DFT results

LiFe(SO4)F (space group P-1) / r2SCAN+U / site magnetic moment (max.): 3.42 μB / μ_0M_s: 0.00 T / E(lowest non-FM order) − E(FM): -3 meV per magnetic atom
Sn2Cs2Se3 (space group No. 198), (100) slab / r2SCAN+rVV10 / ionisation energy: 3.73 eV
FeB2 (space group No. 62) / DFT (r2SCAN) / shear modulus of elasticity: 255 GPa / Young's modulus: 608 GPa
GaThSi (space group No. 187) / DFT (r2SCAN) / shear modulus of elasticity: 32 GPa / Young's modulus: 86 GPa
Mn2Pd6B (space group P4/mmm) / DFT (r2SCAN) / calculated bandgap energy: 0.00 eV
Pt3Si (space group I4/mcm), (211) surface / DFT (r2SCAN) / E_vac − E_F: 5.33 eV
PdFeBi2O6 (space group No. 7) / r2SCAN+U+rVV10 / theoretical density: 8.88 g/cm^3 / energy relative to competing phases: 75 meV/atom / DOS at the Fermi level: 0.14 per eV per atom
Al2MnO5 (space group No. 9) / hybrid DFT (HSE06) (remark: the magnetic order is undecided) / net magnetic moment μ: 0.38 μB per atom
ordered GaAs0.8P0.2 (space group No. 4) / r2SCAN+rVV10 / volume: 22.0 Å^3/atom
V2MgO6 (space group No. 64) / r2SCAN+rVV10 / theoretical density: 3.24 g/cm^3 / energy relative to competing phases: 32 meV/atom / cohesive energy E_c: 5.86 eV per atom
SnGeSi2 (space group Cmcm) / DFT (r2SCAN) / theoretical density: 4.55 g/cm^3 / energy relative to competing phases: 76 meV/atom / cohesive energy E_c: 4.04 eV per atom / DOS at the Fermi level: 0.15 per eV per atom
CoCaGe (space group No. 129) / DFT (r2SCAN) / net magnetic moment μ: 0.00 μB per atom
TiPtPb (space group F-43m) / DFT (r2SCAN) / net magnetic moment μ: 0.00 μB per atom
FeSi-type MnSi / DFT (r2SCAN) / volume: 11.8 Å^3/atom; vs experiment: volume = 11.82 Å³/atom (diffraction)
SiO2 (space group I-42d) / an optimally tuned hybrid / calculated bandgap energy: 10.28 eV; vs experiment: SiO2 (phase not stated): band gap = 9.0 eV (300 K)
GaCuO3 (space group No. 11) / DFT (r2SCAN) / volume: 11.4 Å^3/atom
NdFeTe3 (space group P-1) / r2SCAN+rVV10 / volume: 27.8 Å^3/atom
Sm4Ba3O9 (space group No. 12) / r2SCANh / E_f: -3.35 eV per atom
Ti3O4 (space group No. 47) / r2SCAN+U / site magnetic moment (max.): 0.85 μB / μ_0M_s: 0.00 T
Pt3MoP5 (space group No. 156) / r2SCAN+rVV10 / E_f: -0.39 eV per atom
Fe3As (space group No. 194), (10-10) slab / DFT (r2SCAN) / E_vac − E_F: 4.53 eV
In2SrGeO6 (space group No. 36) / DFT (r2SCAN) / net magnetic moment μ: 0.00 μB per atom
Sr2V2O5 (space group Pnma) / r2SCAN+U / largest altermagnetic band splitting: 0.02 eV / average AM spin splitting: 0.002 eV / energy gain of the most stable altermagnetic configuration over the lowest non-altermagnetic one: 0.0 meV per magnetic atom
Co2Hf2NbN5 (space group Cm) / DFT (r2SCAN) / volume: 10.9 Å^3/atom